crystal, symmetry, case, experimental value, theory, volume per atom [A^3/atom]
Pb2SbVO6, Pmm2, -, -, PBE, 16.2
Na3LiZn2S4, Imm2, at 5 GPa, -, CHGNet 0.3.0+D3(BJ) (machine-learned potential), 16.9
NiCoSi2, Pmc2_1, under biaxial strain of -1.5% in the (010) plane, -, PBE, 11.8
wurtzite aluminum nitride, -, -, volume 10.43 Å³/atom (diffraction), LDA, 10.3
FeRuSr2O6, P4/mmm, -, -, PBEsol, 11.5
AlGaIn2Se6, P-6m2, P = 1 GPa, -, PW91, 25.0
molybdenum diarsenide, C2/m, input structure in space group C2/m, MoAs2 (C2): volume 16.77 Å³/atom (diffraction), PBEsol, 16.6
Pb2TiSnO6, I4/m, -, -, MACE-MPA-0 (machine-learned potential), 13.2
AlCu2ScO4, C2/m, under biaxial strain of +1% in the (001) plane, -, SevenNet-l3i5 (machine-learned potential), 11.8
MoSTe, P63mc, -, -, vdW-DF, 23.9
Ru3Mo2, P-3m1, -, -, SevenNet-0 (machine-learned potential), 14.8
AlIn2Sb3, I-4m2, -, -, PET-OMat-S (machine-learned potential), 34.3
Al2Ga2PSb3, Pm, -, -, r2SCAN, 26.9
cubic perovskite cesium trichlorostannate, -, -, volume 33.35 Å³/atom (diffraction), MS2, 34.3
Mo2PtNi, Pmmm, -, -, PET-OMat-S (machine-learned potential), 14.4
Ca3MgO4, P4/mmm, -, -, SevenNet-0 (machine-learned potential), 13.2